First-principles data

formula	case	method	volume [A^3/atom]	experimental value
InSb	-1.2% uniaxial strain along [001]	PET-OMat-S (machine-learned potential)	36.4	unstrained InSb (F-43m): volume 33.85 Å³/atom (diffraction)